Calculated properties

monoclinic AlO₃V (No. 11); HSE06 hybrid DFT (remark: not the ground state); computed Eg 3.02 eV
rhombohedral Ag₄Cu (0001) (No. 166), film thickness 11.4 Å; HSE06 hybrid DFT; computed Eg 0.00 eV
Y3Rh2Zn3 (P-62m); r2SCAN meta-GGA; computed Eg 0.00 eV
tetragonal AgKSe (100) (No. 129), film thickness 4.4 Å; HSE06 hybrid DFT; computed Eg 1.33 eV
monoclinic ordered WS₁.₄Se₀.₆ (No. 8), 2D sheet, 1L nanosheet; HSE06+D3(BJ); computed Eg 2.23 eV [measured: WS1.4Se0.6 (alloy, P63/mmc): optical gap = 1.81 eV (1 layer, micro-photoluminescence peak)]
rhombohedral ordered Cd₀.₅Zn₀.₅Se₀.₇₅Te₀.₂₅ (112̄0) (No. 160), film thickness 10.5 Å; HISS+SOC; computed Eg 2.26 eV
rhombohedral Ba₃WO₆ (tribarium tungstate) (No. 148); DFT (PBEsol); computed Eg 3.05 eV
LuMg₂ Laves phase (101̄0), film thickness 10.2 Å; DFT (PBEsol); computed Eg 0.00 eV
monoclinic S₅Se₃Sn₂TaTi (No. 6); r2SCAN+D3(BJ); computed Eg 0.00 eV
monoclinic Hf₂N₃Y₂ (No. 12); DFT-LDA; computed Eg 0.00 eV
monoclinic ordered NaAl₀.₅Ga₀.₅PH (No. 8); HSE06 hybrid DFT; computed Eg 2.90 eV
hexagonal Fe₆Ge₆Zr (No. 191); DFT (PBEsol) (remark: not the ground state); computed Eg 0.00 eV
trigonal HNi₂ (101̄0) (No. 164), film thickness 10.9 Å; r2SCAN+rVV10; computed Eg 0.00 eV
ZrV2B2 (I4/mmm), (100) surface, 8.5 Å film; HSE06 hybrid DFT; computed Eg 0.00 eV
monoclinic Mo₃S₂SeTe₃ (No. 8); HISS; computed Eg 1.24 eV
tetragonal Pb₃S₄SeSn₂ (100) (No. 107), film thickness 8.3 Å; optB88-vdW (remark: doubtful: the cells may differ in a second way, such as a distortion that only some of them made, so their differences needn't come from the stated change); computed Eg 1.00 eV